Calculated properties

formula	symmetry	case	theory	remark	result	experiment
cubic calcium hexaboride	Pm$\bar{3}$m	-	r²SCAN+D4	-	lattice constant a 4.125 Å	a = 4.145 Å (cubic)
rhombohedral cuprous chromite	R$\bar{3}$m	-	RPBE	without LO-TO splitting	maximum zone-center phonon frequency (no LO-TO splitting) 628 cm^-1	highest zone-centre phonon 703 cm⁻¹ (3-layer polytype, powder, Raman)
monoclinic CsLaP$_4$O$_{12}$	P2$_1$	-	revPBE	-	ΔH$_f$ -2.3 eV per atom	-
L12 LuPt3	Pm-3m	-	PBE	-	average volume per atom 17 Å³/atom	volume 16.33 Å³/atom (diffraction)
rutile-type nickel fluoride	-	-	AM05	in its own antiferromagnetic order	magnetic moment 0.0 Bohr magnetons per atom	-
paraelectric antimony sulfoiodide	-	-	revPBE+D3, Reuss's bound, as under hydrostatic pressure	-	compression modulus 26 GPa	-
Ti2SnC MAX phase	P63/mmc	-	revPBE	-	compression modulus 129 GPa	bulk modulus 152 GPa (MAX phase)
CsCl-type HfRh	-	-	BEEF-vdW	-	average volume per atom 18 Å³/atom	volume 16.80 Å³/atom (diffraction)
hexagonal RbSc(SeO$_3$)$_2$	P6$_3$mc	on the r2SCAN structure	G₀W₀@r²SCAN, plus r²SCAN's shift by spin-orbit coupling	-	calculated bandgap energy 7.3 eV	optical gap 4.9 eV (298 K, UV-vis diffuse reflectance)
tetragonal calcium carbide	I4/mmm	-	r2SCAN	-	average volume per atom 16 Å³/atom	CaC2 (P-1): volume 16.32 Å³/atom (diffraction)
goslarite (ZnSO$_4$·7H$_2$O)	-	-	rev-vdW-DF2	-	lattice constant a 6.703 Å; lattice parameter b 11.858 Å; c 12.011 Å	-
orthorhombic CsCuZrS$_3$	Cmcm	-	LDA	-	average volume per atom 22 Å³/atom	-
Na2ZnSn2S6	Fdd2	-	PBE	-	ΔH$_f$ -0.7 eV per atom	-
sodium chloride	-	-	vdW-DF2	-	frequency of the q = 0 transverse optical mode 163 cm^-1	zone-centre TO phonon 160 cm⁻¹ (infrared absorption maximum, rounded value)
altaite (lead telluride)	-	on the r2SCAN+rVV10 structure	QSGW	-	calculated bandgap energy 1.3 eV	band gap 0.29 eV (NaCl type, at L)
tetragonal CoGa$_3$	P4$_2$/mnm	-	BLYP	-	lattice constant a 6.377 Å; c 6.700 Å	a = 6.242, c = 6.441 Å (powder X-ray diffraction with Si internal standard)
beta-ferrous sulfate	-	-	revPBE	-	spin moment of iron 3.32 Bohr magnetons	FeSO4 (orthorhombic, Cmcm): ordered moment 4.1 μB (for Fe, 4.2 K)
rock salt tantalum carbide	-	-	r²SCAN+D4	-	average volume per atom 11 Å³/atom	volume 11.04 Å³/atom (diffraction)
Pb7O4(BO3)Br3	C2/c	-	optB88-vdW	-	average volume per atom 22 Å³/atom	volume 21.17 Å³/atom (293 K, diffraction)
C	Fd-3m	on the r2SCAN structure	DD-r²SCANH	-	calculated minimum direct band gap 7.24 eV	smallest direct gap 7.3 eV (diamond, Γ25'v to Γ15c)
dolomite calcium magnesium carbonate	-	-	r2SCAN	-	stiffness matrix element C33 118 GPa; stiffness matrix element C44 42.8 GPa; stiffness matrix element C66 72.3 GPa	C33 115 GPa (Brillouin scattering), C44 39.8 GPa (dolomite)
tistarite (titanium(III) oxide)	-	-	AM05	-	average volume per atom 10 Å³/atom	volume 10.53 Å³/atom (diffraction)
cubic RbBH4	F-43m	-	vdW-DF2	-	stiffness matrix element C33 36.0 GPa; stiffness matrix element C44 5.0 GPa; stiffness matrix element C66 5.0 GPa	-
cubic Li$_2$ZnGe	F$\bar{4}$3m	-	LAK	-	lattice constant a 6.148 Å	a = 6.14 Å